Simulation summary

Q: What does GGA-PBEsol give for Hg2ZnSe2Te (I-4m2)?
A: The volume is 28 Å³ per atom.

Q: What does MACE-MPA-0 (machine-learned potential) give for BaSrPb2O6 (Imm2)?
A: The volume is 16 Å³ per atom.

In the lab, Cu2GeSe4Zn (I-42m) shows a volume of 21.73 Å³/atom (diffraction).
Q: What does PET-MAD-S 1.6 (machine-learned potential) give for stannite Cu2GeSe4Zn?
A: The volume is 22 Å³ per atom.

Task: estimate the SevenNet-0 (machine-learned potential) result for RuFeO3 (Amm2) (remark: not the ground state; doubtful: it relaxed to a cell whose proportions differ from the given one's by over 8%).
Answer: volume 13 Å³ per atom